Q: What does DFT-PBEsol give for NaCl (R3m) (+3% biaxial strain in the (11-20) plane)?
A: The average volume per atom is 29.8 A^3/atom.
As measured, unstrained NaCl (Fm-3m) has a volume of 22.42 Å³/atom (295 K, diffraction).

Task: estimate the DFT-PBEsol result for Cs2Rh2NiS4 (Cmme).
Answer: average volume per atom 24.3 A^3/atom

Task: estimate the MEAM (force field) result for Pd3Al (Pm-3m).
Answer: average volume per atom 14.0 A^3/atom

Q: What does HSE12s give for W8Re (I4/mmm)?
A: The calculated electronic band gap is 0.00 eV.

Q: What does DFT-PBEsol give for Zr6GeBi2 (P-62m) (P-62m order with 42% unlike pairs)?
A: The ΔHf is -0.46 eV per atom.

Task: estimate the DFT-r2SCAN result for Ba2LaTaO6 (R-3) (at 6 GPa).
Answer: lattice constant a 6.086 Å, lattice parameter c 14.53 Å, D_calc 7.383 g cm⁻³, average distance from each atom to its closest neighbor 2.159 Å and average nearest-neighbor distance at the 6-coordinate La site 2.350 Å

Task: estimate the DFT-r2SCAN result for MnCu2Ga (P4/mmm) (remark: not the ground state).
Answer: average volume per atom 13.1 A^3/atom

Q: What does DFT-PBEsol give for UPt4Ag (F-43m)?
A: The D_calc is 18.22 g cm⁻³, the average distance from each atom to its closest neighbor is 2.772 Å, the lattice constant a is 7.432 Å and the average nearest-neighbor distance at the 16-coordinate Ag site is 3.115 Å.